Compound & Space group & System & lab value & Method & Remark & Largest local spin magnetic moment μ_spin [μ_B] \\
\hline
Fe2P2O7 & C2/m & +0.5% uniaxial strain along [010] & - & r²SCAN & - & 3.693 \\
MoSbF6 & P3 & - & - & r²SCAN & not the ground state & 2.602 \\
NbCo2ScO6 & R3 & - & - & PBE+U & - & 2.710 \\
HgCr2O4 & I41/amd & - & HgCr2O4 (Fd-3m): ordered moment = 1.74 μB (for Cr, assuming a single magnetic phase, at a low temperature, by neutron diffraction, on a polycrystal) & HLE17 & - & 3.026 \\
Cr2Sr2O5 & Pmmm & with the lattice vectors of Sr2Ti2O5 & - & HSE & - & 2.910 \\
FeScBa2O6 & P4/mmm & 120° spiral magnetic order & - & rVV10 & - & 2.397 \\
Pr2Zr2O5S2 & I4/mmm & at 2.5 GPa & - & GGA-PBEsol & - & 1.893 \\
K2BaMnV2O8 & P-3m1 & - & - & HSE & - & 4.571 \\